BiSbSe2Te, Hf_Sb in a sheet, sublattice concentration 1/7
functional: LDA
remark: doubtful
work function φ: 4.11 eV

MgPt2In3 [R3m], neutral B interstitial, 24-atom cell
functional: r2SCAN
DOS near EF (about ±0.4 eV): 0.383 states/eV per atom

PdNiGeSi [Pmn21]
functional: rSCAN
DOS near EF (about ±0.2 eV): 0.257 states/eV per atom

MgCd2Zn3O6 [C2], (100) surface plane, 5.1 Å thick
functional: PBE
calculated minimum direct band gap: 1.324 eV

IrCoNiSi6 [I4mm]
functional: PBEsol
V/N: 13.5 Å³/atom

InN [F-43m], neutral Vac_In, simulation box of 32 atoms
functional: r2SCAN
remark: doubtful
largest single-site spin moment (m_max): 0.493 μB

SrCH2O3Cl [C2/m]
functional: MACE-MPA-0 (machine-learned potential)
formation energy from the elements: -1.86 eV atom⁻¹

MnP-type NiSi [Pnma], (100) surface, 10.4 Å film
functional: PBE
calculated energy band gap: 0.00 eV
expt.: bulk NiSi (Pnma): band gap = 0 eV (a metal, no gap)

zinc-blende HgTe, (110) surface plane, 11.5 Å thick
functional: PBE
remark: doubtful: it includes the strain energy of another functional's geometry
surface formation energy: 0.13 J m⁻²

SrCdZnAs2 [P3m1]
functional: PET-OMAD-S (machine-learned potential)
elastic stiffness coefficient c44: 22.79 GPa

TiO2 [C2221], neutral Vac_Ti, simulation box of 36 atoms
functional: PBE
mean outward NN displacement Δr around the defect: -0.154 Å
largest atomic shift in the host crystal: 1.231 Å

CdScInO4 [R3m], neutral In vacancy, 28-atom cell
functional: HSE06
calculated largest spacing between adjacent energy levels near the Fermi level: 1.323 eV
calculated E_gap (HOMO-LUMO): 0.000 eV
net spin magnetic moment per cell: 3 μB
largest single-site spin moment (m_max): 0.608 μB